Within r2SCAN meta-GGA, pyrochlore Bi2Ru2O7 is found to have an atomic volume of 12.5 Å³/atom.
Ag16 Cd7 Hg1 S32 Si8 [Cm] was studied in HSEsol, where its atomic volume equals 21.6 Å³/atom.
In experiments on S3 Sb2 (Pnma), the volume is 24.37 Å³/atom (diffraction). S3 Sb2 [R-3m] was studied in r2SCAN+D4, where its atomic volume equals 24.5 Å³/atom.
Within r2SCAN meta-GGA, In1 Rb1 [R-3m] is found to have an atomic volume of 56.0 Å³/atom.
Within r2SCAN meta-GGA, Ag3Rh2IrS6 [C2/m] is found to have an atomic volume of 19.4 Å³/atom.
O6 Rh2 W1 [P42/mnm] was studied in DFT (PBEsol), where its atomic volume equals 10.6 Å³/atom.
Hg1 Mg4 Se5 [P3m1] was studied in r2SCAN+rVV10, where its atomic volume equals 26.6 Å³/atom.
La2 O2 Pb1 [I4/mmm] was studied in r2SCAN meta-GGA, where its atomic volume equals 24.3 Å³/atom.
Ag2 Ga1 In1 S4 [I-42m] was studied in r2SCAN meta-GGA, where its atomic volume equals 23.0 Å³/atom.
Experiment gives Cu2 O4 W1 (P1) a volume of 12.58 Å³/atom (diffraction). Within HSE06 hybrid DFT, Cu2 O4 W1 [P-1] is found to have an atomic volume of 13.7 Å³/atom.
Ba1 Bi4 O9 [Cmc21] was studied in r2SCAN meta-GGA, where its atomic volume equals 15.8 Å³/atom.
Within HSEsol, Cd7 Mg16 Se16 Sn1 Te8 [Pm] is found to have an atomic volume of 28.8 Å³/atom.
Within r2SCAN meta-GGA, Al1 Cd1 Sb1 Te1 [R3m] is found to have an atomic volume of 32.0 Å³/atom.
Ag2 Ge1 Hg1 S3 Te1 [P1] was studied in r2SCAN+rVV10, where its atomic volume equals 24.3 Å³/atom.
Experimentally, Al2 Ni6 Y3 (Im-3m) has a volume of 16.10 Å³/atom (diffraction). Within r2SCAN meta-GGA, Al2 Ni6 Y3 [Im-3m] is found to have an atomic volume of 15.9 Å³/atom.
Pd3InGa2 [P6/mmm] was studied in r2SCAN meta-GGA, where its atomic volume equals 18.1 Å³/atom.